Calculated properties

formula, space group, case, functional, remark, result, measured
Sn3O4, "Pbam, no. 55", calculated at 600 K, DFT (r2SCAN), -, lattice thermal conductivity within one 100 nm grain (a) 1.0 W/(m K); lattice thermal conductivity within one 100 nm grain (b) 1.8 W/(m K); lattice thermal conductivity within one 100 nm grain (c) 4.6 W/(m K), -
BaLa2O4, Pnma, at 300 K, DFT (r2SCAN), -, frequency below which heat is carried (50%) 45 cm-1; frequency below which heat is carried (90%) 159 cm-1, -
Sr3TeO6, P21/c, -, DFT (r2SCAN), -, vibrational free energy (50 K) 58 meV/atom; vibrational free energy (100 K) 56 meV/atom; vibrational free energy (200 K) 44 meV/atom; vibrational free energy (298 K) 23 meV/atom; vibrational free energy (600 K) -76 meV/atom; vibrational free energy (1000 K) -264 meV/atom, -
Cd2Mn3O8, C2/m, -, r2SCAN+U, -, volume 11.3 Å³ per atom, volume = 11.22 Å³/atom (diffraction)
CdMgSe2, "Cm, no. 8", -, r2SCAN+rVV10 and r2SCAN, -, elastic constant (C46) 5.6 GPa, -
TlSbP2S6, P21, at 300 K, r2SCAN+rVV10, -, lattice thermal conductivity within one 100 nm grain (a) 0.45 W/(m K); lattice thermal conductivity within one 100 nm grain (b) 0.41 W/(m K); lattice thermal conductivity within one 100 nm grain (c) 0.45 W/(m K), -
GaBaSb, "P3m1, no. 156", calculated at 300 K, r2SCAN+rVV10, -, lattice thermal conductivity 6.0 W/(m K); isotopically pure lattice thermal conductivity 6.0 W/(m K); lattice thermal conductivity in 100 nm grains 4.5 W/(m K); lattice thermal diffusivity 4.7 mm²/s; isochoric heat capacity 1.27 MJ/(m³ K); heat capacity weighted anharmonic linewidth percent of frequency 1.3, -
orthorhombic inverse perovskite Sr3SiO, -, holes in the valence band, r2SCAN+SOC, "The undoped crystal's own electrons and holes change the coefficient by 10 μV/K or more up to 10¹⁸ per cm³ at 600 K and up to 10¹⁹ at 900 K, and the second set's often at heavier doping and lower temperature too. Those values hang on the gap, and on giving electrons and holes the same relaxation time. r2SCAN usually makes a gap too narrow. HSE06 gives these bands a gap of 0.71 eV", Seebeck coefficient at 300 K (doping 1e+18 per cm³) 437 μV/K; Seebeck coefficient at 300 K (doping 1e+19 per cm³) 250 μV/K; Seebeck coefficient at 300 K (doping 1e+20 per cm³) 100 μV/K; Seebeck coefficient at 300 K (doping 1e+21 per cm³) 21 μV/K, -
KNaTe, Pnma, electrons, HSE06+SOC, -, highest power factor over relaxation time (300 K) 1.9 ×10¹⁰ W/(m K² s); highest power factor over relaxation time (600 K) 5.3 ×10¹⁰ W/(m K² s); highest power factor over relaxation time (900 K) 9.4 ×10¹⁰ W/(m K² s), -
Bi2Te3, "R3m, no. 160", -, r2SCAN+rVV10, -, mean phonon frequency (Bi) 69 cm-1; mean phonon frequency (Te) 90 cm-1, -
BiLuO4, "I41/a, no. 88", -, DFT (r2SCAN), has imaginary modes, electronic permittivity 6.07; refractive index 2.46; birefringence 0.142; reflectance below the gap 0.179; electronic polarisability 11.4 Å³ per formula unit; highest polar longitudinal frequency 633 cm-1, -
YWO4, C2, -, r2SCAN+U, -, "rms displacement at 298 K (Y, a) 0.065 Å; rms displacement at 298 K (Y, b) 0.064 Å; rms displacement at 298 K (Y, c) 0.067 Å; rms displacement at 298 K (W, a) 0.056 Å; rms displacement at 298 K (W, b) 0.062 Å; rms displacement at 298 K (W, c) 0.055 Å", -
AuAlS2, R-3m, at 600 K, DFT (r2SCAN), -, frequency below which heat is carried in 100 nm grains (50%) 104 cm-1; frequency below which heat is carried in 100 nm grains (90%) 244 cm-1, -
antiferroelectric KCN, -, conduction electrons, r2SCAN+SOC, -, Seebeck coefficient at 600 K (doping 1e+18 per cm³) -661 μV/K; Seebeck coefficient at 600 K (doping 1e+19 per cm³) -463 μV/K; Seebeck coefficient at 600 K (doping 1e+20 per cm³) -272 μV/K; Seebeck coefficient at 600 K (doping 1e+21 per cm³) -127 μV/K, -
Cd3Cs7Br13, "I4/mcm, no. 140", -, r2SCAN and r2SCAN+rVV10, -, highest polar longitudinal frequency 215 cm-1, -
Ag8SF6, "R-3, no. 148", conduction electrons, HSE06+SOC, -, Seebeck coefficient at 300 K (doping 1e+18 per cm³) -375 μV/K; Seebeck coefficient at 300 K (doping 1e+19 per cm³) -187 μV/K; Seebeck coefficient at 300 K (doping 1e+20 per cm³) -56 μV/K, -